DFT results

FeCo5Pd2 intermetallic in P3m1 by PBEsol → net magnetization 1.4 Bohr magnetons per atom
Li3Fe3NbO8 (lithium iron niobium oxide) in R-3m by PW91 → net magnetization 0.9 Bohr magnetons per atom
LuYCo4 intermetallic in F-43m, spins ferromagnetic by WC → net magnetization 0.6 Bohr magnetons per atom
Mn6RuPtN2 (manganese ruthenium platinum nitride) in P4/mmm, -0.75% biaxial strain in the (001) plane by PBEsol (remark: doubtful) → net magnetization 1.0 Bohr magnetons per atom
Cr2OTeI2 in Pmm2 by r2SCAN+rVV10 → net magnetization 1.0 Bohr magnetons per atom
TiIn in Pm-3m by LDA (remark: doubtful) → net magnetization 0.0 Bohr magnetons per atom
NaCuVO4 (sodium copper vanadium oxide) in P4_322 by r²SCAN → net magnetization 0.1 Bohr magnetons per atom
FeCu3Co4Mn4Ni4 in I4mm by r²SCAN → net magnetization 1.6 Bohr magnetons per atom
Ni3TeO6 in R3 by PBE0 → net magnetization 0.2 Bohr magnetons per atom
Ti2O3 (dititanium trioxide) in P-31c by PBEsol → net magnetization 0.0 Bohr magnetons per atom
ZnNiFe4O8 in R3m by HSE06 → net magnetization 1.6 Bohr magnetons per atom; vs experimental value: Zn0.5Ni0.5Fe2O4 (alloy, spinel, Fd-3m): saturation moment per atom = 0.714 μB (low temperature)
antiperovskite NiFe3N, +0.75% uniaxial strain along [110] by BLYP → net magnetization 1.6 Bohr magnetons per atom; vs experimental value: unstrained NiFe3N (Pm-3m): saturation moment per atom = 1.43 μB (powder)
NaCoMnO4 (sodium cobalt manganese oxide) in Pmmn by r²SCAN → net magnetization 0.4 Bohr magnetons per atom
Mn3AuZn2 intermetallic in Cmmm, +1.6% uniaxial strain along [001] by PBEsol → net magnetization 1.6 Bohr magnetons per atom
Mn2AuGa intermetallic in P4/mmm by LDA → net magnetization 0.0 Bohr magnetons per atom
SnReSe4 (tin rhenium selenide) in P-3m1, at 2 GPa by LDA → net magnetization 0.1 Bohr magnetons per atom
Cu4CrMn3O8 (copper chromium manganese oxide) in R-3m by PBE+U → net magnetization 0.9 Bohr magnetons per atom
ZnFeSSe in Cm by PBEsol → net magnetization 0.0 Bohr magnetons per atom
ReMoSe3Te in P3m1, at 1.5 GPa by LDA → net magnetization 0.0 Bohr magnetons per atom
NaNiV2O7 in P2/c by PBE+U → net magnetization 0.1 Bohr magnetons per atom
Bi2FeAlO6 (bismuth iron aluminum oxide) in R3 by PBEsol (remark: not the ground state) → net magnetization 0.5 Bohr magnetons per atom
hexagonal dipraseodymium trioxide, +2% biaxial strain in the (10-10) plane, other dimensions held by PBE → net magnetization 0.8 Bohr magnetons per atom
Rh3FeO6 in Cmmm by PBE+U → net magnetization 0.4 Bohr magnetons per atom
YCrO3 (yttrium orthochromite) in Pm-3m, on the lattice of YTiO3 by PBEsol → net magnetization 0.6 Bohr magnetons per atom
GdYN2 (gadolinium yttrium nitride) in P-6m2 by AM05+U → net magnetization 1.8 Bohr magnetons per atom
Co2PdPtCu4 intermetallic in P4mm, at 10 GPa by PBEsol → net magnetization 0.5 Bohr magnetons per atom
Na4Li2Co3O6 in C2/c by PBE+U → net magnetization 0.0 Bohr magnetons per atom
Sr2TiRuO6 in P4/mmm by TPSS → net magnetization 0.1 Bohr magnetons per atom
Ca3PtCrO6 (calcium platinum chromium oxide) in C2/c by r²SCAN → net magnetization 0.4 Bohr magnetons per atom
inverse Heusler NiMn2Si by r²SCAN (remark: not the ground state) → net magnetization 1.7 Bohr magnetons per atom
NiFe intermetallic in P-6m2, -2.4% uniaxial strain along [1-100], other dimensions held by LDA → net magnetization 1.4 Bohr magnetons per atom; vs experimental value: unstrained Fe0.5Ni0.5 (alloy, Fm-3m): saturation moment per atom = 1.65 μB (magnetisation)
beta-Mn2V2O7 in C2/m, +3% biaxial strain in the (100) plane, other dimensions held by PBE+U → net magnetization 0.9 Bohr magnetons per atom